Benchmark for C7H12O4 (C2)

Volume: calculated: r2SCAN+rVV10 8.19 Å³/atom | expt.: 8.67 Å³/atom (173 K, diffraction)